DFT results

[SevenNet-0 (machine-learned potential)] Ni3Fe (I4/mmm): volume = 11.0 Å³/atom; vs expt.: Ni3Fe (Pm-3m): volume 11.14 Å³/atom (diffraction)
[PBE+D3(BJ)] 1T-PtSe2 (P-3m1, no. 164), two-dimensional (2D) nanosheet, N = 2 layers: cleavage energy = 0.72 J/m2
[PBEsol] InBiO3 (Pnma, no. 62), (100)-oriented surface, thickness t = 9.1 Å: ionization energy = 5.87 eV
[r2SCAN] 211 MAX phase AlZr2C, neutral Al vacancy, 32-atom supercell: density of states within about 0.4 eV of the Fermi level = 0.403 states/eV per atom
[r2SCAN] CrTi2Zr2N5 (Immm, no. 71), (010)-oriented surface, thickness t = 6.5 Å: net magnetic moment = 0.33 μB/atom
[LDA] hcp Al: density of states within about 0.4 eV of the Fermi level = 0.404 states/eV per atom
[PBE] V3HfSi4Ge4 (C222, no. 21) (remark: doubtful: it includes the strain energy of another functional's geometry): formation energy = -0.27 eV/atom
[LDA] HfGeSi4N8 (Pm, no. 6): hole mass (harmonic mean over directions) = 1.268 m_e
[PBEsol] PbFCl-type YOCl, (100)-oriented surface, thickness t = 9.8 Å: electron affinity = 1.22 eV
[LDA] Ga3InSe3S (P3m1, no. 156), P substitutional on Se (site 3 of 3), 1-in-12 replacement (remark: doubtful): net spin moment of the cell = 0.000 μB, largest spin moment on one atom = 0.000 μB
[PBE] IrRu (P-6m2, no. 187), (11-20)-oriented surface, thickness t = 6.8 Å (remark: doubtful: it includes the strain energy of another functional's geometry): surface energy = 3.30 J/m2
[rigid-ion Morse (force field)] TiSnSrBaO6 (Pmm2, no. 25) (remark: doubtful): bulk modulus = 160 GPa